Compound; Space group; System; lab value; Method; Result
α-Sr2VO4; -; (001) biaxial strain, ε = -1.5%; -; DFT (r2SCAN); lattice strain perpendicular to the (001) planes 1.144 %
Sc4PdAg3; P4/mmm; -; -; DFT (r2SCAN); bulk modulus B_0 96 GPa
Ni3Ag2In; C2; at p = 5 GPa; -; OFR2; mean density of states in a window of roughly ±0.2 eV centred on E_F 0.800 states/eV per atom
Sc2MoO6; I-42m; -; -; rMS-RPBEl; effective mass of electrons 2.64 m₀
Cs2Lu2Bi2S; I4/mmm; [100] axis strained uniaxially by +1.6%; -; DFT (r2SCAN); "mean density of states in a window of roughly ±0.2 eV centred on E_F 0.242 states/eV per atom; ΔE vs. the undeformed cell 2.121 meV/atom; uniaxial stress (tension positive) 1.228 GPa"
Zn4Te3S; Amm2; -; -; SCAN; computed E_gap 1.0 eV
Rn; P63/mmc; -; -; DD-r2SCANH; computed E_gap 8.3 eV
Pb3VN3; Cmcm; -; -; PET-OMat-S (machine-learned potential); lowest optical-branch frequency at the BZ center (negative for an imaginary mode) -124.8 cm^-1
Mo2ReS3Se3; Cm; -; -; PBEsol+DMFT; "largest persistent d-electron local moment in the paramagnet 0.125 μ_B; largest unscreened (instantaneous) d-shell local moment 1.739 μ_B; QP mass enhancement 1.041"
SrNbSe3; Pm-3m; -; -; MACE-MPA-0 (machine-learned potential); lowest optical-branch frequency at the BZ center (negative for an imaginary mode) -63.31 cm^-1
TbCuAs2; P4/nmm; (001) biaxial strain, ε = +1.5%; unstrained TbCuAs2 (P4/nmm): a = 3.901 Å (powder X-ray diffraction); DFT (PBEsol); "length of lattice vector a 3.940 Å; c lattice constant 9.376 Å; density 8.497 g/cm3; mean nearest-neighbour distance 2.671 Å; shortest Tb–X distance (X in the first shell) 2.938 Å; first-shell Tb bond distance (max.) 3.137 Å"
Pt2Cu4Al9; P-3m1; -; -; hybrid DFT (HSE06); mean density of states in a window of roughly ±0.4 eV centred on E_F 0.195 states/eV per atom
LiCa2AlSe4; I-4; -; -; hybrid DFT (HSE06); Debye temperature from elastic wave velocities 188.9 K
Nb2VNi; Ama2; +1.6% [010] uniaxial strain, lateral dimensions fixed; -; PET-MAD-S 1.6 (machine-learned potential); "ΔE vs. the undeformed cell 3.091 meV/atom; uniaxial stress (tension positive) 3.946 GPa"
FeMn3Pt3; P1; -; -; DFT (PBEsol); enthalpy of formation -0.1 eV/atom
CsPdO6Cl; P312; -; -; DFT (r2SCAN); effective mass of electrons 2.31 m₀